Calculated properties

LDA predicts that tetragonal tungstic oxide (space group P4/nmm) has a shear modulus (VRH average) of 104.9 GPa, a Young's modulus (Voigt–Reuss–Hill average) of 269.6 GPa, an energy difference ΔE with respect to the P6/mmm phase of -20.99 meV/atom, a polycrystalline Poisson's ratio ν (Hill average) of 0.285, an isotropic aggregate V<sub>P</sub> of 7.044 km s⁻¹ and a shear sound speed (polycrystalline) of 3.864 km s⁻¹. PBE predicts that SiWO<sub>5</sub> (space group Pm) (+1.5% biaxial strain in the (001) plane) (remark: doubtful) has an electron effective mass of 1.68 m_e. PET-OMat-S+D3(BJ) (machine-learned potential) gives ordered Zn<sub>0.5</sub>Hg<sub>0.5</sub>I<sub>2</sub> (space group P-4m2) (+1.2% biaxial strain in the (001) plane) an energy relative to the unstrained structure of 0.847 meV/atom and a half-trace of the in-plane stress tensor (compression negative) of 0.289 GPa. LDA gives RbHS (space group P21/m) (on the lattice of KHS) a calculated electronic band gap of 3.14 eV. PET-OMat-S (machine-learned potential) predicts that Ru2CoNi (space group P-6m2) has a formation energy from the elements of 0.15 eV atom⁻¹. r²SCAN gives PdRuCo<sub>8</sub> (space group P2/m) a magnetization M of 1.59 μB/atom. PET-OMat-S (machine-learned potential) gives LiZnN (lithium zinc nitride) (space group P4<sub>2</sub>/mmc) an energy relative to the F-43m ordering of 105.4 meV/atom. PBE+D3(BJ) predicts that HfZrPtSe6 (space group P3m1) has a mass density of 7.542 g/cm^3, an average nearest-neighbor distance of 2.622 Å, a unit-cell parameter a of 3.724 Å, a lattice parameter c of 17.21 Å and an average distance from the Zr site to its 6 nearest neighbors of 2.686 Å. PBE predicts that a two-dimensional crystal of Pt<sub>3</sub>GeSe<sub>4</sub> has a unit-cell parameter a of 6.714 Å, an average nearest-neighbor distance of 2.502 Å and a height difference Δz between the highest and lowest atoms of 2.143 Å. r2SCAN+rVV10 predicts that HfSiCSn (space group R3m) has a cell volume per atom of 17.2 Å^3/atom. GW (G0W0@PBEsol) predicts that rock-salt lead(II) telluride (space group Fm-3m) (-2% biaxial strain in the (001) plane) has a calculated electronic band gap of 0.94 eV. As measured, unstrained PbTe (rock salt, Fm-3m) has a band gap of 0.19 eV (4 K, earlier experiment). MACE-MPA-0 (machine-learned potential) predicts that ZrNbF<sub>6</sub> (space group Fm-3m) has a polycrystalline Poisson's ratio ν (Hill average) of 0.371. PBEsol gives Th<sub>2</sub>AsPTe<sub>2</sub> (space group P-4m2) a formation energy from the elements of -1.18 eV atom⁻¹. SevenNet-l3i5 (machine-learned potential) predicts that ZrPt<sub>3</sub>Si<sub>4</sub> (space group Pm) (remark: without LO-TO splitting) has an ω<sub>max</sub>(Γ) of 376 cm⁻¹. EDIP (force field) gives SiC (carborundum) (space group P3m1) (-3% biaxial strain in the (10-10) plane) a cell volume per atom of 9.9 Å^3/atom. Experiment gives unstrained SiC (R3m) a volume of 10.33 Å³/atom (diffraction). HSE06 gives ZnSiN<sub>2</sub> (zinc silicon nitride) (space group R3m) (at 5 GPa) a calculated smallest valence-to-conduction band gap at the same k-point of 2.187 eV.